{"compound": "BaTiO3", "space_group": "Amm2", "method": "DFT-PBE", "mean clamped-ion dielectric constant": 5.926, "mean long-wavelength refractive index": 2.434, "experiment": "refractive index 2.395 (orthorhombic, at 589 nm, least principal value); BaTiO3 (P4mm): electronic permittivity 5.8 (square of refractive index)"}
{"compound": "Ca2ZnN2", "space_group": "I4/mmm, no. 139", "system": "+2.4% biaxial strain in the (001) plane, other dimensions held", "method": "DFT-PBEsol", "remark": "doubtful", "mean clamped-ion dielectric constant": 6.355, "mean long-wavelength refractive index": 2.521}
{"compound": "NaCl-type MgSe", "method": "DFT-PBEsol", "mean clamped-ion dielectric constant": 6.709, "experiment": "electronic permittivity 5.95 (rock-salt)"}
{"compound": "matlockite-type BaFBr", "space_group": "P4/nmm", "system": "+2.4% uniaxial strain along [110]", "method": "DFT (LDA)", "mean clamped-ion dielectric constant": 3.380, "mean long-wavelength refractive index": 1.838, "experiment": "unstrained BaFBr (P4/nmm): refractive index 1.738 (powder, at 589 nm, in the basal plane, grain immersion in white light)"}
{"compound": "ordered Mg0.5Cd0.5Te", "space_group": "P3m1, no. 156", "method": "DFT-PBE", "remark": "doubtful", "mean clamped-ion dielectric constant": 6.826, "mean long-wavelength refractive index": 2.613}
{"compound": "ordered Sc0.75Ga0.25N", "space_group": "C2/m, no. 12", "method": "DFT-PBEsol", "remark": "doubtful", "mean clamped-ion dielectric constant": 10.13}
{"compound": "layered LiCoO2", "space_group": "R-3m", "system": "+3% biaxial strain in the (0001) plane", "method": "PBEsol+U", "mean clamped-ion dielectric constant": 6.176, "mean long-wavelength refractive index": 2.485}
{"compound": "SrPbSbI", "space_group": "Pmm2, no. 25", "system": "on the lattice of SrPbAsI", "method": "PBE+D3(BJ)", "remark": "doubtful", "mean clamped-ion dielectric constant": 7.304, "mean long-wavelength refractive index": 2.703}
{"compound": "Ti2N2O", "space_group": "I4/mmm", "method": "DFT-PBEsol", "remark": "doubtful", "mean clamped-ion dielectric constant": 9.716, "mean long-wavelength refractive index": 3.117}
{"compound": "AlBNP", "space_group": "P-6m2, no. 187", "system": "-2.4% biaxial strain in the (0001) plane, other dimensions held", "method": "PBE+D3(BJ)", "remark": "doubtful", "mean clamped-ion dielectric constant": 11.71}
{"compound": "hexagonal LaCl3", "space_group": "P63/m", "system": "-2.4% biaxial strain in the (0001) plane", "method": "DFT (LDA)", "mean clamped-ion dielectric constant": 4.048, "mean long-wavelength refractive index": 2.012, "optical anisotropy Δn (n_e − n_o)": 0.082, "experiment": "unstrained LaCl3 (P63/m): refractive index 1.9 (at 335 nm, at emission peak wavelength); unstrained LaCl3 (hexagonal, P63/m): electronic permittivity 3.71 (single crystal, in the basal plane, IR reststrahlen reflection fit)"}
{"compound": "CdHgBr2I2", "space_group": "P-4m2, no. 115", "system": "-3% biaxial strain in the (001) plane", "method": "PBE+D3(BJ)", "remark": "doubtful", "mean clamped-ion dielectric constant": 5.004}